Calculated properties

When a (11-20)-oriented surface of Zn2BeS2Se in P3m1 (t_film = 7.5 Å) is calculated with DFT-PBEsol, the EA is 3.29 eV.

We ran DFT-PBE on a (110)-oriented surface of zinc blende cadmium(II) selenide in F-43m (t_film = 6.5 Å) and found that its EA is 4.19 eV. As measured, CdSe (wurtzite, P63mc) has an electron affinity of 4.95 eV (300 K).

When a (11-20)-oriented surface of ordered HgS0.5Se0.5 in P3m1 (t_film = 8.5 Å) is calculated with DFT (LDA), the EA is 4.93 eV.

We ran DFT-PBEsol on the (001) surface of SnGeO4 in P-421m (12.2 Å film) and found that its EA is 5.83 eV.

When the (001) surface of Sr2PdO3 in Immm (19.1 Å film) is calculated with DFT-PBEsol, the EA is 2.62 eV.

We ran LAK on a (11-20)-oriented surface of ordered AlAs0.5Sb0.5 in R3m (t_film = 6.3 Å) and found that its EA is 4.83 eV.

When a (100)-oriented surface of Tl2Ag2AsCl in Pmn2_1 (t_film = 6.9 Å) is calculated with DFT-PBEsol, the EA is 3.71 eV.

When a freestanding sheet of Mo2WS3Se3 is calculated with DFT (LDA) (remark: doubtful), the EA is 4.18 eV.

We ran PBE0@PBE on a (100)-oriented surface of Ge5Si in Imm2 (4.0 Å film with H-terminated surfaces) and found that its EA is 2.44 eV.

When the (11-20) surface of Li5Cl3Br2 in R-3m (7.2 Å film) is calculated with DFT (LDA), the EA is 2.03 eV.

When a (11-20)-oriented surface of SnSi5 in P3m1 (5.9 Å film with H-terminated surfaces) is calculated with HSEsol, the EA is 3.21 eV.

We ran rSCAN on a (001)-oriented surface of titanium orthosilicate (TiSiO4) in P2_1 (t_film = 4.8 Å) and found that its EA is 5.35 eV.

We ran PBE+D3(BJ) on the (11-20) surface of Cd2ZnTe3 in P3m1 (9.0 Å film) and found that its EA is 3.63 eV.

When a freestanding sheet of alpha-molybdenum(IV) telluride (3-layer slab) is calculated with vdW-DF-cx, the EA is 4.08 eV. In experiments on MoTe2 (P63/mmc), the electron affinity is 4.14 eV (film, 5.6 nm, UPS valence edge combined with the Tauc gap).

We ran DFT-PBEsol on a (11-20)-oriented surface of ordered In0.5Al0.5Sb in P3m1 (t_film = 4.5 Å) and found that its EA is 3.78 eV.

When a (11-20)-oriented surface of wurtzite zinc telluride (t_film = 8.6 Å) is calculated with AM05, the EA is 3.16 eV. Experiment gives ZnTe (zincblende, F-43m) an electron affinity of 3.53 eV (300 K).

We ran PBE+D3(BJ) on a freestanding sheet of 3R-MoSSe in R3m (number of layers: 1) (remark: doubtful) and found that its EA is 4.30 eV.

When the (010) surface of Cd2SnO4 in Pbam (14.9 Å film) is calculated with DFT-PBEsol, the EA is 5.38 eV.

When a (111) film of Mg2Ge (about 11 Å thick, with Be for the outermost Mg) is calculated with DFT-PBEsol, the EA is 4.60 eV.

When a freestanding sheet of ordered W0.5Mo0.5SSe in Cm (2-layer slab) is calculated with HSE06@PBE (remark: doubtful), the EA is 3.70 eV.

We ran PBE+D3 on a (11-20)-oriented surface of ordered Sn0.25Si0.25Ge0.5 in R3m (4.1 Å film with H-terminated surfaces) and found that its EA is 3.08 eV.

When the (010) surface of Au2S3 in Fdd2 (10.6 Å film) is calculated with WC, the EA is 4.89 eV.

When a (100)-oriented surface of Cu2NCl in C2 (t_film = 4.7 Å) is calculated with DFT-PBEsol, the EA is 6.30 eV.

We ran PW91 on a (110)-oriented surface of chalcopyrite magnesium silicon nitride (t_film = 9.8 Å) and found that its EA is 2.75 eV.